Computed values

Formula, Symmetry, System, Functional, Remark, Result, experiment
ordered Sr0.5Ca0.5PdAg, Imm2, -, PET-OMat-S (machine-learned potential), -, Debye temperature Θ_D from the average sound velocity 224.8 K, -
Ga6AuPd5Mg3Ca3, P31m, pair in the middle configuration, r2SCAN, -, a-axis length 7.593 Å; lattice parameter c 13.86 Å; shortest Au···Au pair distance d_min 4.384 Å, -
MgRh2Zn2, P4/mbm, -, LDA, -, density of states within about 0.2 eV of the Fermi energy 0.347 states/eV per atom, -
PdRhIr (10-11) surface, P-3m1, 9.2 Å thick film, r2SCAN, -, mean distance to the closest neighbouring atom 2.657 Å; geometric slab thickness excluding atomic radii 8.866 Å; shortest nearest-neighbor distance 2.608 Å, -
Ag2Sr2TeSBr2, Imma, -, r2SCAN, -, CBM effective mass 0.26 m_e, -
In2IrBa (0 0 1) surface, Cmcm, 16.1 Å thick film, PBEsol, -, calculated energy band gap 0.0 eV, -
PtLu2 (0 0 1) surface, Pnma, 12.7 Å thick film, r2SCAN, -, density of states within about 0.2 eV of the Fermi energy 0.920 states/eV per atom, -
InAg8 (1 0 0) surface, I4/mmm, 13.0 Å thick film, HSE06, -, density of states within about 0.2 eV of the Fermi energy 0.255 states/eV per atom, -
YB4, P4/mbm, -, r2SCAN, -, a-axis length 7.104 Å; lattice parameter c 4.018 Å, "a = 7.09, c = 4.01 Å (tetragonal D1e)"
ordered Mg0.25Zn0.5Hg0.25Se0.25Te0.75, Pm, -, GAM, -, calculated energy band gap 0.5 eV, -
Ruddlesden-Popper ZrBa2O4, I4/mmm, "Ag_Zr defect, substituted fraction x = 1/5", revPBE0, -, calculated largest energy gap near the Fermi level 2.769 eV; calculated highest occupied to lowest unoccupied eigenvalue gap 2.538 eV; net spin magnetization integrated over the cell 1 Bohr magnetons; largest atomic spin magnetic moment 0.382 Bohr magnetons, -
ordered In0.4Ga0.4Al0.2Sb (1 0 0) surface, I-4m2, 4.4 Å thick film, HSE06, -, γ_surf 0.4 J m-2, -
ordered In0.4Al0.6P0.2As0.8, P1, "Si_P defect, substituted fraction x = 1/4", r2SCAN, -, "a-axis length 4.101 Å; lattice constant b 5.828 Å; lattice parameter c 10.87 Å; doped-site bond distance d_avg, averaged over the 4 nearest neighbours 2.473 Å; change in cell volume per atom 0.628 %", -
Ni2SiO4 spinel, -, "S_O defect, substituted fraction x = 1/16", r²SCAN+rVV10, -, calculated largest energy gap near the Fermi level 1.291 eV; calculated highest occupied to lowest unoccupied eigenvalue gap 1.291 eV, -
Ag2Au2La (1 0 0) surface, I4/mmm, 4.0 Å thick film, HSE06, doubtful: it includes the strain energy of another functional's geometry, γ_surf 1.0 J m-2, -
Mn3WTi2, P4/mmm, "Fe_Mn defect (8-fold site), x_Fe = 16.7%", optB86b-vdW, "doubtful: the average over energy may be far from the value at the Fermi level itself, and can even change the other way", density of states within about 0.4 eV of the Fermi energy 0.606 states/eV per atom, -
RbNa4I5, C2/m, -, PBEsol, -, CBM effective mass 0.27 m_e, -
Sn2PbCd2S5, C2/m, -, MS-PBEl, doubtful: it includes the strain energy of another functional's geometry, E_f -0.4 eV atom⁻¹, -
HfTiGe, P4/nmm, "neutral Hf vacancy, 24-atom cell", r²SCAN-L, -, density of states within about 0.4 eV of the Fermi energy 0.877 states/eV per atom, -
Ta2Nb9, C2/m, "(001) surface, 6.2 Å film", HSE06, doubtful: it includes the strain energy of another functional's geometry, γ_surf 2.7 J m-2, -
Ba3SiO, Imma, "H_O defect, substituted fraction x = 1/6", HSE06, -, calculated largest energy gap near the Fermi level 0.399 eV; calculated highest occupied to lowest unoccupied eigenvalue gap 0.000 eV, "undoped Ba3SiO (orthorhombic inverse perovskite, Pnma): band gap 0.62 eV (ceramic, 300 K, diffuse reflectance)"
Rh3Cr, Pm-3m, -, r2SCAN, -, a-axis length 3.787 Å, -
In5Zn2Zr2Hf2, Pm, -, r2SCAN, -, K_0 100 GPa, -
BiNbO4, C2/c, -, MS1, -, CBM effective mass 1.15 m_e, -
InZnCu14, P4/mmm, -, r2SCAN, -, a-axis length 5.183 Å; lattice parameter c 7.251 Å, -
MgZn2-type Ag2K, -, "La_K defect, substituted fraction x = 1/12", HSE06, -, density of states within about 0.4 eV of the Fermi energy 0.299 states/eV per atom, -
Ni3PdPtFe5 (1 1 0) surface, P4mm, 5.5 Å thick film, PBEsol, -, γ_surf 2.5 J m-2, -
PtNbS2Se2, Pm, "ultrathin sheet, 1L nanosheet", r²SCAN+D3(BJ)+SOC, doubtful: it includes the strain energy of another functional's geometry, E_f -0.6 eV atom⁻¹, -
CuPt3Sc2Si4, P-4m2, -, HSE06, -, density of states within about 0.4 eV of the Fermi energy 0.366 states/eV per atom, -
21R-SiC, R3m, "Se substituting for C (site 1 of 7), 14.3% Se", HSE06, doubtful, net spin magnetization integrated over the cell 0.125 Bohr magnetons; largest atomic spin magnetic moment 0.056 Bohr magnetons, -
Sn5In2 (1 0 0) surface, Immm, 6.7 Å thick film, PBEsol, doubtful, density of states within about 0.2 eV of the Fermi energy 0.468 states/eV per atom, -
Al10NiCo3Ti2, Amm2, -, PBEsol, -, V/N 13 Å3/atom, -